DFT-PBEsol predicts that orthorhombic Al2SnO5 [#58] has a volume of 12.6 Å³ per atom.
As measured, unstrained IrSn (P63/mmc) has a volume of 19.05 Å³/atom (diffraction). PET-OMAD-S (machine-learned potential) gives NiAs-type IrSn ((11-20) in-plane biaxial strain of +0.75%) a volume of 19.2 Å³ per atom.
In the lab, TaRu (P4/mmm) at ambient pressure shows a volume of 15.79 Å³/atom (diffraction). WC predicts that tetragonal TaRu (P = 12 GPa) has a volume of 15.0 Å³ per atom.
PET-OMat-S (machine-learned potential) predicts that Cr2TaMoC4 [Cm] has a volume of 9.7 Å³ per atom.
PET-MAD-S 1.6 (machine-learned potential) gives orthorhombic In2GaN3 [#71] a volume of 11.6 Å³ per atom.
DFT-r2SCAN predicts that tetragonal K2PbBr6 [#87] has a volume of 34.1 Å³ per atom.
When BaAlBO3F2 (P63/m) at ambient pressure is measured, the volume is 12.12 Å³/atom (diffraction). PET-OMAD-S (machine-learned potential) gives hexagonal BaAlBO3F2 [#176] (P = 12 GPa) a volume of 10.6 Å³ per atom.
PBE+U predicts that tetragonal K3NaCr2F12 [#115] has a volume of 15.8 Å³ per atom.
rev-vdW-DF2 predicts that monoclinic InSeF [#12] has a volume of 21.5 Å³ per atom.
When Sc5Sn3 (P63/mcm) is measured, the volume is 22.85 Å³/atom (diffraction). DFT-r2SCAN predicts that hexagonal Sc5Sn3 [#193] has a volume of 23.5 Å³ per atom.
DFT-r2SCAN predicts that orthorhombic K2BaIrO5 [#71] ((001) in-plane biaxial strain of +0.5%) has a volume of 16.0 Å³ per atom.
r2SCAN+D3(BJ) gives trigonal Pt3ZrTeSe7 [#156] (P = 2 GPa) a volume of 21.6 Å³ per atom.